{"compound": "GdIn31O48", "space_group": "P2", "method": "r2SCAN meta-GGA", "average volume per atom [Å^3/atom]": 13.2}
{"compound": "scheelite-type BaWO4", "space_group": "I41/a", "method": "r2SCAN meta-GGA", "average volume per atom [Å^3/atom]": 16.8}
{"compound": "ZrGeO4", "space_group": "I41/amd", "method": "r2SCAN meta-GGA", "average volume per atom [Å^3/atom]": 11.8, "experiment": "ZrGeO4 (I41/a): volume 10.41 Å³/atom (diffraction)"}
{"compound": "Al3S4Cl", "space_group": "C2", "method": "r2SCAN meta-GGA", "average volume per atom [Å^3/atom]": 22.7}
{"compound": "CaTi3VSiN3", "space_group": "Cmcm", "method": "r2SCAN meta-GGA", "average volume per atom [Å^3/atom]": 13.3}
{"compound": "scandium(III) telluride (Sc2Te3)", "space_group": "P21/m", "method": "DFT (PBEsol)", "average volume per atom [Å^3/atom]": 28.8, "experiment": "Sc2Te3 (Fddd): volume 29.41 Å³/atom (298 K, diffraction)"}
{"compound": "Sr2Cu2MgTiS6", "space_group": "P21/c", "method": "r²SCAN+rVV10", "average volume per atom [Å^3/atom]": 19.1}
{"compound": "NiAlCr4Te8", "space_group": "F-43m", "method": "r2SCAN meta-GGA", "average volume per atom [Å^3/atom]": 25.8}
{"compound": "ErHfN2", "space_group": "R-3m", "method": "r2SCAN meta-GGA", "average volume per atom [Å^3/atom]": 12.6}
{"compound": "ScMoGa6", "space_group": "Cmmm", "method": "r2SCAN meta-GGA", "average volume per atom [Å^3/atom]": 15.8}
{"compound": "La2HfTe4S", "space_group": "Pbam", "method": "r²SCAN+rVV10", "average volume per atom [Å^3/atom]": 29.4}
{"compound": "Ba3Si2O7", "space_group": "P21/c", "method": "r2SCAN meta-GGA", "average volume per atom [Å^3/atom]": 17.6}
{"compound": "YNiPb3", "space_group": "I4/mmm", "method": "r2SCAN meta-GGA", "average volume per atom [Å^3/atom]": 25.6}
{"compound": "Cu2In2O5", "space_group": "Pna21", "method": "r²SCAN+U+rVV10", "average volume per atom [Å^3/atom]": 11.8, "experiment": "volume 11.85 Å³/atom (diffraction)"}
{"compound": "BaBi2O6", "space_group": "P-31m", "method": "r²SCAN+rVV10", "average volume per atom [Å^3/atom]": 17.3}
{"compound": "Sc2O2Se", "space_group": "P63/mmc", "method": "r²SCAN+rVV10", "average volume per atom [Å^3/atom]": 14.2}